DFT results

Within GGA-PBEsol, thorium indium carbide (ThIn4C4) in I4/m, No. 87 is found to have a C33 of 298.1 GPa, a C44 of 39.14 GPa, a Poisson's ratio from the Hill-averaged bulk and shear moduli of 0.311, a longitudinal wave velocity of the polycrystalline aggregate of 4.840 km s⁻¹, a transverse wave speed c_T in a polycrystalline solid of 2.535 km s⁻¹ and a Θ_D (elastic) of 335.0 K.
Within r2SCAN meta-GGA, BaCO3 in R3m, No. 160 (remark: without LO-TO splitting) is found to have an ω_max(Γ) of 1412 1/cm. As measured, BaCO3 (Pnma) has a highest zone-centre phonon of 1520 cm⁻¹ (unpolarised Raman).
Within r2SCAN meta-GGA, lithium lanthanum iron oxide (LiLa2FeO6) in R-3, No. 148 (-1.2% equibiaxial strain in (0001)) is found to have a unit-cell parameter a of 5.385 Å, a c lattice constant of 13.19 Å, a density of 6.568 g/cm^3, an average nearest-neighbor distance of 1.979 Å, a smallest first-neighbour distance of oxygen of 1.839 Å and a maximum distance from O to its first-shell neighbors of 1.996 Å.
Within vdW-DF-cx, ordered AlAs0.5Sb0.5 in P-4m2, No. 115 is found to have an atomic volume of 26 Å^3/atom.
Within GGA-PBEsol, ordered GaP0.8As0.2 in R3m, No. 160 (shear strain of +4.5% between the [0001] and [1-100] directions) is found to have a strain energy E_s of 5.741 meV atom⁻¹ and a shear stress τ of 1.905 GPa.
MgCdGeSiO6 in R3 (+3% biaxial strain in the (0001) plane) was studied in GGA-PBEsol, where its CBM effective mass equals 0.27 m₀.
Within GGA-PBE, B2 MnPt (remark: not the ground state) is found to have a largest single-site spin moment (m_max) of 3.781 μ_B. In the lab, MnPt (P4/mmm) shows an ordered moment of 4.3 μB (powder, for Mn, 295 K, neutron diffraction).
Within r2SCAN+rVV10, FeBiLaScO6 in R3, No. 146 (remark: not the ground state) is found to have a net magnetization of 0.5 μ_B/atom.
Within DFT-LDA, BC8 Si is found to have a VRH shear modulus G of 67.12 GPa, a Hill-averaged Young's modulus of 162.1 GPa, a structural energy difference relative to the C2/m form of 56.07 meV atom⁻¹, a Poisson's ratio from the Hill-averaged bulk and shear moduli of 0.208, an empirical-model Hv of 10.14 GPa and a longitudinal wave velocity of the polycrystalline aggregate of 8.296 km s⁻¹. Experimentally, Si (Fd-3m) has a shear modulus of 64.5 GPa, a Poisson's ratio of 0.27 (single crystal, in (100) plane), a Vickers hardness of 11.7 GPa (175 g load) and a longitudinal speed of sound of 8.43 km/s (approximate, anisotropic). Experimentally, Si (phase not stated) has a Young's modulus of 160 GPa (polycrystal, microscale structure).
Within GGA-PBEsol, ordered In1.5Ga0.5O3 in R3, No. 146 is found to have a calculated band-gap energy of 1.3 eV.
Within GLLB-SC, ordered Na1.5Li0.5ZnS2 in Imm2, No. 44 (at 5 GPa) is found to have a calculated minimum direct band gap of 3.477 eV.
ordered Si0.5Ge0.5 in Cm, No. 8 (at 0.5 GPa) was studied in MACE-MPA-0 (machine-learned potential) (remark: without LO-TO splitting), where its ω_max(Γ) equals 406 1/cm. As measured, Si0.5Ge0.5 (diamond-type random alloy, Fd-3m) has a highest zone-centre phonon of 490 cm⁻¹ (film, 300 K, Raman scattering).
Within PET-MAD-S 1.6 (machine-learned potential), silver indium germanide (Ag4InGe) in P-6m2, No. 187 (remark: without LO-TO splitting) is found to have an ω_max(Γ) of 167 1/cm.
Within r2SCAN meta-GGA, α-Ga2O3 in R-3c, No. 167 (+2.4% equibiaxial strain in (0001)) is found to have a minimum optical phonon frequency ω_min at the Γ point (imaginary modes negative) of 149.8 1/cm, an average electronic part of the relative permittivity of 4.143, an orientationally averaged refractive index in the long-wavelength limit of 2.035 and a refractive index difference n_e − n_o of -0.059. In experiments on Ga2O3 (R-3c), the refractive index is 2.01 (film, 269 nm, at 633 nm, spectroscopic ellipsometry). In experiments on unstrained Ga2O3 (α, corundum, R-3c), the electronic permittivity is 3.69.
rhombohedral FeBiO3 in R3c, No. 161 was studied in GGA-PBE, where its largest single-site spin moment (m_max) equals 3.483 μ_B. When it is measured, the ordered moment is 3.75 μB (R3c, for Fe).
half-Heusler TiNiGe in F-43m was studied in GGA-PBEsol, where its K_0 equals 160 GPa.